rhombohedral Ga2TeSe (R3m), under biaxial strain of -1.5% in the (0001) plane by PBE+D3(BJ) (remark: without LO-TO splitting) -> highest zone-center phonon 294 cm⁻¹
CsCl-type TiRu by PET-OMAD-S (machine-learned potential) -> longitudinal speed of sound in a polycrystal 6.260 km/s, transverse speed of sound in a polycrystal 3.429 km/s, elastic Debye temperature 471.1 K
Cd3SiO (Pm-3m) by PBE -> elastic constant C11 97.02 GPa, elastic constant C12 58.18 GPa, elastic constant C44 -3.65 GPa
rhombohedral magnesium metasilicate (R3c) by PBE -> hole mass (harmonic mean over directions) 1.832 m_e, shear modulus (Hill average) 137.6 GPa, Young's modulus (Hill average) 339.8 GPa, elastic constant C11 445.6 GPa, elastic constant C12 148.1 GPa; vs observed: MgSiO3 (Pnma): shear modulus 177 GPa (Brillouin scattering); MgSiO3 (phase not stated): Young's modulus 90 GPa (ceramic)
monoclinic Sc2MgCdAl2O8 (Pm) by HSE03 -> calculated band gap 4.33 eV
monoclinic Pb4SSe2Te (Pm) by r2SCAN+rVV10 -> mean distance from the Pb site to its first shell of neighbours 2.983 Å
α-nickel monosulfide, starting from the P-3m1 structure by PBEsol (remark: doubtful: it includes the strain energy of another functional's geometry) -> formation energy -0.37 eV per atom; vs observed: formation enthalpy -92.8 kJ/mol (NiAs type, 298 K)
Zn3SeTe2 (I-4m2), +2.4% uniaxial strain along [001] by PBEsol -> mean transverse strain -0.839 %
orthorhombic HgCdSeTe (Pmm2) by r2SCAN -> volume 32.3 Å³ per atom
cupric chloride, ultrathin sheet, +2% equibiaxial in-plane strain by PBE (remark: doubtful) -> density of states within about 0.2 eV of the Fermi level 1.105 states/eV per atom
Sc2ZrAs2Se2 (Pmmm) by PBEsol -> density of states within about 0.2 eV of the Fermi level 0.388 states/eV per atom
4H-germanium (P63/mmc), [1-100]–[11-20] shear strain: +1.8% by GFN1-xTB (tight binding) (remark: without LO-TO splitting) -> highest zone-center phonon 229 cm⁻¹; vs observed: unstrained Ge (diamond, Fd-3m): highest zone-centre phonon 300.6 cm⁻¹ (Raman)
KLiTa2O6 (R32) by PBE -> electron effective mass 0.48 electron masses
Pb2PTaO6 (Amm2) by LDA -> calculated band gap 0.51 eV
Al2Mn (Fm-3m) by r2SCAN -> volume 17.6 Å³ per atom
cubic nickel disilicide (Fm-3m) by LDA -> volume 12.8 Å³ per atom; vs observed: volume 13.17 Å³/atom (diffraction)
tetragonal SnSi4C5 (I-4) by GFN1-xTB (tight binding) -> bulk modulus 193 GPa
trigonal YLuAl2O6 (P-3m1), under biaxial strain of -2.4% in the (0001) plane by optB88-vdW -> calculated band gap 3.93 eV
β-Ga2O3 (C2/m), +2% biaxial strain in the (100) plane by PBEsol -> lattice constant a 12.03 Å, lattice constant b 3.111 Å, lattice constant c 5.930 Å, density 5.798 g/cm³, mean distance to the nearest neighbour 1.872 Å, shortest distance from Ga to its first shell of neighbours 1.850 Å; vs observed: Ga2O3 (C2/m): a = 4.982, c = 13.433 Å (298 K, on the paper's own axes); unstrained Ga2O3 (beta, C2/m): density 5.88 g/cm³
L11 NiCu, at 3 GPa by EAM (force field) (remark: without LO-TO splitting) -> highest zone-center phonon 297 cm⁻¹
orthorhombic PdNi2 (Immm) by PBE (remark: doubtful) -> resistivity times mean free path, ρλ (mean over directions) 4.852 10⁻¹⁶ Ω m²
trigonal Mo2Se3Te (P3m1), P3m1 chemical order, 15% hetero-pairs by LDA (remark: doubtful: it includes the strain energy of another functional's geometry) -> energy relative to the P3m1 order with 6% unlike pairs -0.041 meV/atom
Sc2GaAl3N6 (Cm) by SevenNet-l3i5 (machine-learned potential) -> volume 12.1 Å³ per atom
tetragonal BFN (P4/mmm), under biaxial strain of -0.75% in the (001) plane by PBE -> calculated band gap 0.00 eV
CoNi3 (P4/mmm) by PET-OMat-S (machine-learned potential) -> volume 10.9 Å³ per atom
trigonal InAl5N6 (P3m1) by PBEsol -> lattice constant a 3.175 Å, lattice constant c 15.46 Å, density 4.108 g/cm³, mean distance to the nearest neighbour 1.907 Å
CdInGaS4 (P222) by r2SCAN -> volume 24.4 Å³ per atom; vs observed: CdInGaS4 (P3m1): volume 24.13 Å³/atom (diffraction)
hexagonal MnCo (P-6m2), uniaxial strain ∥ [0001]: -3% by r2SCAN -> calculated band gap 0.00 eV
trigonal Cd2SSe (P3m1), under biaxial strain of -1.2% in the (0001) plane by PBE -> volume 27.5 Å³ per atom
monoclinic Y2Sc3InN6 (C2/m) by LDA -> formation energy -1.88 eV per atom
rhombohedral Hf3SSe5 (R3), under biaxial strain of -1% in the (0001) plane by rev-vdW-DF2 -> energy relative to the unstrained cell 2.320 meV/atom, mean in-plane stress, positive in tension -1.472 GPa
VSi5C6 (P-4m2) by GFN1-xTB (tight binding) -> volume 11.2 Å³ per atom